According to r2SCAN meta-GGA, Rb$_4$CrTe$_3$ (Cmcm) has a formation energy of -0.91 eV/atom.
At the HSE06 hybrid DFT level, ZrICl$_2$ (Amm2) shows a computed band gap of 0.90 eV.
According to PBEsol+DMFT at 600 K, paramagnetic, MnB2O4 (I-4) (double counting: following, kelvin: 600) has a gap of the paramagnet by DMFT of 6.2 eV, a paramagnet's largest lasting local moment along one axis by DMFT of 4.9 μB and a largest instantaneous local moment along one axis by DMFT of 4.88 μB.
At the r2SCAN meta-GGA level, YPdGa$_2$ (Cmcm) shows a formation energy of -0.86 eV/atom.
At the r2SCAN meta-GGA level, KCaSb (F$\bar{4}$3m) shows a volume of 35.6 Å³/atom.
According to DFT (PBE), ScHfSi (I4/mmm) has a computed band gap of 0.00 eV.
According to r²SCAN+rVV10, CrWF$_6$ (R$\bar{3}$) has a computed least direct gap of 0.98 eV.
At the GW (G₀W₀@r²SCAN) level, ZnS2O7 (C2) shows a computed band gap of 8.63 eV.
According to r²SCAN+rVV10, RbCu$_2$I$_2$Br (Cmcm) has a density of 4.76 g/cm³, an energy above competing phases of 43 meV/atom and a cohesive energy of 2.99 eV/atom.
At the r²SCAN+rVV10 level, NiBO3 (Pmma) shows a formation energy of -1.73 eV/atom.
At the r2SCAN meta-GGA level, Fe3O4 (Cmmm) shows a volume of 10.6 Å³/atom. Measurements on Fe3O4 (Fd-3m) find a volume of 10.57 Å³/atom (diffraction).
At the r2SCAN meta-GGA level, manganese hexafluorotitanate (R$\bar{3}$) shows a largest atomic moment of 4.20 μB, a magnetisation of 0.00 T and a lead of parallel spins over the best other order of -3 meV per magnetic atom.